First-principles data

Within DFT-HSE06, Zn4SeS3 (R3m) is found to have a volume of 21 Å³/atom. Within r2SCAN+D4, trigonal Bi₂Ge₂Te₅ (P3m1, no. 156) (spin-unpolarized) is found to have an energy of formation of -0.1 eV/atom. When Bi2Ge2Te5 (P-3m1) is measured, the formation enthalpy is -210 kJ/mol (powder, 298 K, EMF of concentration cells). Within the study of adsorption in HSE06 (starting from r2SCAN's structures), hexagonal Al₃C₄Zr₂(0001) surface (P6₃/mmc, no. 194) is found to have an adsorption energy of O by HSE06 of -0.897 eV. Within DFT-r2SCAN, LaCuIn (P-62m) is found to have a density of 7.47 g/cm³, an energy above competing phases of 2 meV/atom, a cohesive energy of 3.87 eV/atom and a states at Fermi level of 0.55 per eV per atom. Within DFT-r2SCAN, cubic Ba₆O₈Zr(5 1 1) surface (Fm3̄m, no. 225) is found to have a surface energy of 0.6 J/m2. Within r2SCAN+rVV10, tetragonal As₂Ir₂La(1 1 1) surface (P4/nmm, no. 129) is found to have a surface energy of 1.2 J/m2. cubic HfPaTc₂ (Fm3̄m, no. 225) was studied in r2SCAN+rVV10, where its bulk modulus equals 181 GPa. Within DFT-r2SCAN, monoclinic AgCd₁₁Hg₁₂O₂₄(1 1 2̄) surface (C2/m, no. 12) is found to have a surface energy of 0.8 J/m2. rhombohedral InScTe₃ (R3m, no. 160) was studied in DFT-r2SCAN, where its volume equals 35 Å³/atom. cubic CaCd₁₂Mg₃Te₁₆ (I4̄3m, no. 217) was studied in HSEsol, where its computed band gap with spin-orbit coupling equals 1.63 eV, its density equals 5.30 g/cm³ and its energy above competing phases equals 28 meV/atom. Within DFT-r2SCAN, the (211) surface of Ni2VGa (Fm-3m) (no spin) is found to have a surface energy of 2.2 J/m2. Within DFT-r2SCAN, hexagonal Co₃Mn₂Th (P6/mmm, no. 191) is found to have a largest atomic moment of 3.17 μB, a magnetisation of 1.33 T, a size of the spin polarisation at Fermi level of 66 % and a lead of parallel spins over the best other order of 54 meV per magnetic atom. Within DFT-r2SCAN, tetragonal B₂Nb₃(2 1 0) surface (P4/mbm, no. 127) is found to have a work function of 4.4 eV. In experiments on B2Nb3 (P4/mbm), the work function is 3.37 eV (298 K). Within DFT-HSE06, rhombohedral IGZO (ZnInGaO₄) (R3m, no. 160) is found to have a computed least direct gap of 3.04 eV, a computed band gap with spin-orbit coupling of 3.02 eV, a density of 6.39 g/cm³ and an energy above competing phases of 21 meV/atom. Experimentally, ZnInGaO4 (R-3m) has a band gap of 3.5 eV (single crystal) and a density of 6.1 g/cm³ (single crystal, epitaxial film, X-ray reflectivity). Within DFT-r2SCAN, triclinic F₃₆NbY₁₁ (P1, no. 1) is found to have a density of 5.30 g/cm³, an energy above competing phases of 53 meV/atom and a cohesive energy of 6.06 eV/atom. Ge in dilute solid solution in orthorhombic CoIr₂ (Immm, no. 71) was studied in DFT-r2SCAN, where its heat of solution of Ge on Ir's site equals -0.10 eV, its heat of solution of Ge on Ir's site at saturation equals 0.57 eV and its change of volume by one atom of Ge on Ir's site equals 0.1 Å³. Within DFT-HSE06, monoclinic BiLi₆₀O₆₀Ta₁₁ (C2/m, no. 12) is found to have a computed band gap of 4.6 eV. defect chalcopyrite cadmium selenogallate was studied in G0W0 with spin-orbit coupling, where its computed band gap equals 2.7 eV. When it is measured, the band gap is 2.43 eV. Within r2SCAN+rVV10, Hf2Zr3N4 (P-3m1) is found to have a density of 9.64 g/cm³, an energy above competing phases of 39 meV/atom, a cohesive energy of 7.42 eV/atom and a states at Fermi level of 0.45 per eV per atom. The (10-11) surface of LaGaSn (P3m1) was studied in r2SCAN+rVV10, where its surface energy equals 1.0 J/m2. Within DFT-r2SCAN, C₂PbZr₃ MAX phase is found to have a computed band gap of 0.0 eV. tetragonal CaLa₄N₄(0 0 1) surface (I4/m, no. 87) was studied in DFT-PBEsol, where its surface energy equals 0.7 J/m2. Within DFT-r2SCAN, rhombohedral Ga₂Nd₂Se (R3̄m, no. 166) is found to have a density of 6.94 g/cm³, an energy above competing phases of -61 meV/atom and a states at Fermi level of 0.27 per eV per atom. Within DFT-r2SCAN, rhombohedral GeO₅₆Pt₁₅Sc₁₆ (R3̄m, no. 166) is found to have a net moment of 0.0 μB/atom. Within r2SCAN+U, monoclinic Ba₁₆Mn₇O₃₂Zr (C2/m, no. 12) is found to have a shear modulus of 56 GPa and a Young's modulus of 143 GPa. Within DFT-r2SCAN, orthorhombic dithorium trisulfide (Th₂S₃) (Pnma, no. 62) is found to have a volume of 23 Å³/atom. In experiments on it, the volume is 23.61 Å³/atom (diffraction). 2H-copper(I) aluminate was studied in r2SCAN+rVV10, where its net moment equals 0.0 μB/atom. Within DFT-r2SCAN, hexagonal As₃CV₅(101̄1) surface (P6₃/mcm, no. 193) is found to have a surface energy of 1.2 J/m2. rhombohedral Br₆Li₂Mn (R3̄, no. 148) was studied in r2SCAN+rVV10, where its volume equals 24 Å³/atom. YRuB2 (Pnma) was studied in DFT-r2SCAN, where its density equals 7.06 g/cm³, its energy above competing phases equals 2 meV/atom, its cohesive energy equals 6.35 eV/atom and its states at Fermi level equals 0.63 per eV per atom. orthorhombic BiO₇Y₃ (Cmcm, no. 63) was studied in r2SCANh, where its energy of formation equals -3.0 eV/atom. Within vdW-DF3-opt2, monoclinic Br₃Sc₂ (C2/m, no. 12) is found to have a density of 4.00 g/cm³ and an energy above competing phases of -14 meV/atom.